Computed values

Formula  Symmetry  Method  Calculated energy gap [eV]  experiment
Tl2C2O5  C2/c  HSE06  4.4  -
4H-PbI2  P63mc  DD-RSH-CAM with spin-orbit coupling  2.6  PbI2 (P63mc): band gap 2.44 eV (nanostructure, 27 nm, band-edge photoluminescence peak wavelength)
LiPaO3  R-3m  HSE06  5.0  -
Tl2SnCl4F2  C2/m  HSE06  4.0  -